First-principles data

When a neutral H interstitial in IrNiSi2 (Pmn21) (32-atom cell, from the pure elements) is calculated with PBE, the formation energy E_f is 0.72 eV.

We ran revPBE on tetragonal NbTi2N3 (I4/mmm, No. 139) and found that its density of states N(E) averaged over approximately E_F ± 0.2 eV is 0.444 states/eV per atom.

When the neutral point defect V_Al in cubic AlPtMo6 (Pm-3, No. 200) (cell size N_atoms = 32) is calculated with PBE, the density of states N(E) averaged over approximately E_F ± 0.4 eV is 0.809 states/eV per atom.

When the neutral point defect H_i in hexagonal Mo3WN4 (P-6m2, No. 187) (cell size N_atoms = 32) is calculated with PBE, the density of states N(E) averaged over approximately E_F ± 0.4 eV is 0.403 states/eV per atom.

In experiments on Si (Fd-3m), the shear modulus is 66.2 GPa, the Young's modulus is 160 GPa (300 K, nominal value), the C11 is 166 GPa (cubic, single crystal, 298 K), the C12 is 65 GPa (cubic, single crystal) and the C44 is 79.62 GPa (single crystal, 300 K). When c-elemental silicon is calculated with optB88-vdW, the Voigt–Reuss–Hill shear modulus is 63.51 GPa, the Young's modulus (Voigt–Reuss–Hill average) is 153.8 GPa, the c11 is 153.2 GPa, the c12 is 56.23 GPa and the c44 is 76.08 GPa.

We ran HSEsol on the neutral point defect V_Ca in scheelite-type calcium selenate (cell size N_atoms = 24) and found that its calculated width of the largest electronic gap close to E_F is 4.412 eV, its calculated occupied-unoccupied gap is 0.451 eV, its M_tot per cell is 2 μB and its maximum local spin moment is 0.390 μB.

When the 4H-carborundum(10-10) surface (H-capped slab of thickness 5.3 Å) is calculated with PBEsol+D3, the valence band maximum below the vacuum level is 5.12 eV.

When the CuPt-ordered In2PAs(11-20) surface (d_slab = 6.3 Å) is calculated with PBE+D3(BJ) (remark: doubtful: it includes the strain energy of another functional's geometry), the surface energy per unit area is 0.77 J m⁻².

Measurements on undoped Ba2ZrTiO6 (alloy, Pm-3m) find a band gap of 3.3 eV (diffuse reflectance). We ran RPBE on F substituting for O (next to 2 Zr) in Ba2ZrTiO6 (P4mm) (1 in 24) and found that its calculated width of the largest electronic gap close to E_F is 2.389 eV and its calculated occupied-unoccupied gap is 0.000 eV.

We ran PBEsol on the point defect Sn_Cu in L12 Cu3Al (Pm-3m, No. 221) (substituted fraction x = 1/24) and found that its density of states N(E) averaged over approximately E_F ± 0.4 eV is 0.280 states/eV per atom.

We ran HSE06@PBE on a sheet of rhombohedral SnPbI6 (R3, No. 146) (1-layer) and found that its calculated direct band gap is 1.638 eV.

We ran r2SCAN on the (110) surface of monoclinic sodium metaantimonite (NaSbO2) (C2/c, No. 15) (d_slab = 9.2 Å) and found that its surface energy per unit area is 0.36 J m⁻².

When monoclinic Ga3In3As2PSb3 (Pm, No. 6) is calculated with PBEsol, the ρ_calc is 5.454 g/cm^3, the ⟨d_NN⟩ is 2.532 Å, the a is 7.426 Å, the cell parameter along the b axis is 4.287 Å, the c lattice constant is 10.52 Å and the ∠(a, c) of the conventional cell is 90.02 degrees.

When vanadium substituting for Nb in trigonal NbZr3Hf2N6 (P3m1, No. 156) (substituted fraction x = 1/4) is calculated with PBEsol, the substitution energy E_sub is 1.02 eV.

We ran PBE on a neutral Au vacancy in CoAuSi4 (C2/m) (under -0.8% of biaxial strain in the (10-10) plane (on the ordered crystal's own axes), 24-atom cell) and found that its average outward breathing displacement of the defect's nearest neighbours is -0.191 Å and its maximum host-atom displacement Δr_max is 1.344 Å.

We ran LDA on the (0001) surface of AgCu3O2 (R-3m) (9.4 Å film) (remark: doubtful: it includes the strain energy of another functional's geometry) and found that its surface energy per unit area is 0.52 J m⁻².